First-principles data

Crystal & Symmetry & System & measured & Theory & Remark & Result \\
\hline
hcp Re & - & (10$\bar{1}$0) biaxial strain, ε = +1.5% & unstrained Re (P63/mmc): resistivity 19.3 μΩ cm (293 K, handbook value) & PBEsol & - & electron-phonon resistivity at 300 K 14 μΩ cm \\
kotulskite (PdTe) & P63/mmc & at 1 GPa & - & PET-OMAD-S (machine-learned potential) & without LO-TO splitting & highest Γ-point phonon frequency 193 cm^-1 \\
Cu$_{3}$Al$_{2}$RhO$_{6}$ & C2/m & - & - & PBEsol & - & G$_{H}$ 69.49 GPa; Young's modulus (Voigt–Reuss–Hill average) 184.9 GPa; frequency of the highest optical mode at Γ in the computed cell 710.6 cm^-1; alloy formation enthalpy from the R$\bar{3}$m parent compounds CuRhO$_{2}$ and CuAlO$_{2}$ -11.46 meV per atom; Poisson's ratio ν$_{H}$ in the Hill approximation 0.331; speed of sound (longitudinal, polycrystalline) 6.821 km s⁻¹ \\
2H-SnS2 & P-3m1 & -1% biaxial strain in the (0001) plane & - & PBE+D3(BJ) & - & average electron effective mass 0.38 m0 \\
rock-salt BaS & Fm-3m & - & band gap 3.81 eV (an indirect gap, at an unstated temperature) & PBE & - & theoretical band gap 2.2 eV \\
rock-salt ScSb & Fm-3m & - & - & PBEsol & - & electron-phonon resistivity at 300 K 15 μΩ cm \\
tetragonal CaC$_{2}$ & - & under uniaxial strain of +3% in the [110] direction & - & PBEsol & - & strain energy 3.890 meV per atom; σ (uniaxial, tension positive) 2.742 GPa \\
HgZnAs & F$\bar{4}$3m & - & - & PET-OMat-S (machine-learned potential) & - & cell volume per atom 23 Å³ per atom \\
ordered InSe$_{0.5}$S$_{0.5}$ & R3m & - & - & rev-vdW-DF2 & - & elastic tensor component C$_{13}$ 12.42 GPa; elastic tensor component C$_{33}$ 33.55 GPa; elastic tensor component C$_{44}$ 10.35 GPa; Poisson's ratio ν$_{H}$ in the Hill approximation 0.261 \\
SrGa4 & Fmmm & - & - & PBEsol & - & bulk elastic modulus 57 GPa \\
body-centered cubic V & - & under 8 GPa pressure & V (Im-3m) at ambient pressure: volume 13.83 Å³/atom (diffraction) & PBEsol & - & cell volume per atom 12 Å³ per atom \\
Ga2AlBN4 & P-42m & +2.25% biaxial strain in the (001) plane, other dimensions held & - & r²SCANh & - & theoretical minimum vertical band gap 3.840 eV \\
SrMg$_{2}$Sb$_{2}$ & P$\bar{3}$m1 & (0001) biaxial strain, ε = -1% & unstrained SrMg2Sb2 (P-3m1): volume 29.96 Å³/atom (diffraction) & r2SCAN & - & cell volume per atom 30 Å³ per atom \\
L12 TiPd$_{3}$ & - & - & - & r2SCAN & - & mean Fermi speed 2.730 10⁵ m/s; direction-averaged Drude plasma frequency 2.684 eV; orientation-averaged ρλ product 30.83 10⁻¹⁶ Ω m² \\
TiMo$_{2}$ & I4/mmm & - & - & r2SCAN & - & orientation-averaged ρλ product 7.777 10⁻¹⁶ Ω m²; in-plane ρλ product 6.286 10⁻¹⁶ Ω m²; ρ × λ parallel to the c axis 14.80 10⁻¹⁶ Ω m²; Poisson's ratio ν$_{H}$ in the Hill approximation 0.307; speed of sound (longitudinal, polycrystalline) 6.171 km s⁻¹; speed of sound (shear waves, polycrystal) 3.259 km s⁻¹ \\
WSiC$_{2}$ & P3m1 & - & - & PET-MAD-S 1.6 (machine-learned potential) & - & formation energy from the elements 0.2 eV per atom \\